GaZn<sub>2</sub> (space group No. 139), using the GaAl<sub>2</sub> cell parameters by DFT (PBE) => average DOS within approximately ±0.2 eV of the Fermi level 0.318 states/eV per atom
CsGaS<sub>2</sub>-mC16 by DFT (PBE) => unit cell dimension a 7.732 Å, lattice constant b 12.39 Å, cell parameter along the c axis 6.007 Å, crystallographic density D<sub>x</sub> 3.342 g/cm^3, average nearest-neighbour interatomic distance 2.675 Å, angle β between the conventional lattice vectors a and c 112.9 degrees; vs experiment: a = 10.572, b = 10.571, c = 16.085 Å (monoclinic TlGaSe2 type, layered, single crystal, 293 K, single-crystal XRD, on the paper's own axes)